orthorhombic Ru<sub>2</sub>CuNi [#47] by PET-OMat-S (machine-learned potential) => volume 12.7 Å³/atom
orthorhombic As<sub>2</sub>SiO<sub>5</sub> [#36] by MACE-MPA-0 (machine-learned potential) (remark: doubtful: it relaxed to a cell whose proportions differ from the given one's by over 8%) => volume 15.4 Å³/atom
trigonal MoNbSe<sub>2</sub>Te<sub>2</sub> [#156] by r²SCAN+D3(BJ) => volume 23.6 Å³/atom
monoclinic BeGa<sub>2</sub>O<sub>4</sub> [#11], biaxial ε<sub>∥</sub> = +2.4%, (001) plane by PET-OMat-S+D3(BJ) (machine-learned potential) => volume 11.7 Å³/atom
tetragonal Pb<sub>2</sub>ScNbO<sub>6</sub> [#123] by MACE-MPA-0 (machine-learned potential) => volume 13.9 Å³/atom
tetragonal TaAs [#109] by LDA => volume 16.8 Å³/atom
cubic TiMo<sub>6</sub>Al [#200], -1.5% strain applied along the [111] axis by PBE => volume 15.6 Å³/atom
orthorhombic LiGaAsCl [#24], P = 3 GPa by PET-MAD-S 1.6 (machine-learned potential) => volume 20.9 Å³/atom
double perovskite Ba<sub>2</sub>ScNbO<sub>6</sub> by SevenNet-0+D3(BJ) (machine-learned potential) => volume 14.2 Å³/atom
LiF [Fm-3m] by SevenNet-0 (machine-learned potential) => volume 8.5 Å³/atom [measured: volume = 8.17 Å³/atom (diffraction)]
tetragonal SnSi<sub>11</sub> [#115] by PET-OMat-S (machine-learned potential) => volume 21.5 Å³/atom
GaAl2B3N6 [Amm2], at 1 GPa by PBE+D3(BJ) => volume 11.0 Å³/atom
tetragonal GeBiInS<sub>4</sub> [#119] by LDA => volume 21.8 Å³/atom
hexagonal GaP [#194] by PBE+D3(BJ) => volume 16.8 Å³/atom [measured: GaP (F-43m): volume = 20.24 Å³/atom (diffraction)]
CaAl2ZrO6 [P4/mmm] by SCAN => volume 9.7 Å³/atom
orthorhombic IrWO<sub>5</sub> [#38], +1% strain applied along the [010] axis by r2SCAN => volume 13.1 Å³/atom
rock-salt ScBi by PW91 => volume 27.3 Å³/atom
tetragonal AgCuGa<sub>2</sub>Se<sub>4</sub> [#82], biaxial ε<sub>∥</sub> = -1%, (001) plane by PBEsol => volume 22.9 Å³/atom
tetragonal Ta<sub>4</sub>MoWCo<sub>2</sub> [#123], biaxial ε<sub>∥</sub> = +1.5%, (110) plane by PBE => volume 16.1 Å³/atom
PtZnSi [F-43m] by r2SCAN => volume 16.3 Å³/atom
cubic SrBaZr<sub>2</sub>O<sub>6</sub> [#225] by PBE => volume 14.8 Å³/atom
trigonal Sn<sub>3</sub>SeTe<sub>2</sub> [#164], biaxial ε<sub>∥</sub> = -2.25%, (0001) plane by PET-OMAD-S (machine-learned potential) => volume 28.9 Å³/atom
cubic KNbO<sub>3</sub>, biaxial ε<sub>∥</sub> = +2%, (001) plane by PBE => volume 13.5 Å³/atom [measured: unstrained KNbO3 (P4mm): volume = 12.98 Å³/atom (diffraction)]
scotlandite (PbSO<sub>3</sub>), -1% strain applied along the [001] axis by PBEsol => volume 14.4 Å³/atom [measured: unstrained PbSO3 (P21/m): volume = 14.77 Å³/atom (diffraction)]
orthorhombic CrSb<sub>2</sub> [#58] by PBEsol => volume 21.4 Å³/atom [measured: volume = 22.59 Å³/atom (diffraction)]
tetragonal Sr<sub>2</sub>CuO<sub>4</sub> [#139], +1.5% strain applied along the [001] axis by PET-OMat-S (machine-learned potential) => volume 13.5 Å³/atom
rhombohedral Sc<sub>3</sub>InAlN<sub>5</sub> [#160] by PBEsol => volume 10.9 Å³/atom
monoclinic Ti<sub>3</sub>VO<sub>8</sub> [#8] by PET-OMat-S (machine-learned potential) => volume 12.2 Å³/atom
tetragonal Rb<sub>2</sub>Ge<sub>2</sub>Cl<sub>3</sub>Br<sub>3</sub> [#115] by PBEsol => volume 30.0 Å³/atom
GaAlO3 [R3c] by WC => volume 9.3 Å³/atom
tetragonal Mn<sub>2</sub>AgAl [#123], alternating spin-up and spin-down (110) planes by PBEsol => volume 14.2 Å³/atom
Lu2CoRu5B4 [Cmmm] by PBEsol => volume 12.3 Å³/atom